First-principles data

At the optB88-vdW level, a sheet of WMoSe4 [Pmma] (1 layer) shows an electron affinity χ of 4.04 eV.
According to HSE03, a free-standing 2D crystal of InTe (indium telluride) has an electron affinity χ of 3.75 eV.
At the WC level, the (0001) surface of ilmenite-type ZnSnO3 [R-3] (4.8 Å film) shows an electron affinity χ of 4.08 eV.
According to HSE06@PBE, a (100) slab of orthorhombic Si<sub>3</sub>GeSn<sub>2</sub> [Imm2] (8.2 Å film with H-terminated surfaces) has an electron affinity χ of 3.32 eV.
At the DFT-PBE level, a (11-20) slab of trigonal In<sub>2</sub>GaAs<sub>3</sub> (indium gallium arsenide) [P3m1] (slab thickness = 8.6 Å) shows an electron affinity χ of 4.07 eV.
At the DFT-PBE level, a (100) slab of rutile GeO<sub>2</sub> (slab thickness = 20.1 Å) shows an electron affinity χ of 6.67 eV.
According to DFT-r2SCAN, a (010) slab of orthorhombic GeSi<sub>5</sub> [Imm2] (17.4 Å film with H-terminated surfaces) has an electron affinity χ of 3.66 eV.
At the DFT-PBEsol level, the (110) surface of zinc-blende ZnS [F-43m] (13.3 Å film) shows an electron affinity χ of 3.72 eV. Experiment gives the (110) surface of ZnS (F-43m) an electron affinity of 3.8 eV ((110) face, photoemission ionisation energy minus band gap).